Simulation summary

1. delafossite PdCoO$_{2}$, ε$_{biax}$ = -1.6% in the (10$\bar{1}$0) plane: r²SCAN (10$\bar{1}$0) out-of-plane strain 1.339 %
2. chalcopyrite CuGaS$_{2}$ (I$\bar{4}$2d, tetragonal): LDA volume per atom 17.7 Å³/atom [measured: volume 18.75 Å³/atom (diffraction)]
3. orthorhombic Ca$_{2}$AsSb$_{2}$ (Immm, orthorhombic): r²SCAN DOS within ~0.2 eV of E$_{F}$ 0.248 states/eV per atom
4. cubic K$_{3}$VSe$_{4}$ (I$\bar{4}$3m, cubic): PBEsol minimum optical phonon frequency ω$_{min}$ at the Γ point (imaginary modes negative) 60.12 cm-1, birefringence Δn (n$_{e}$ − n$_{o}$) 0.000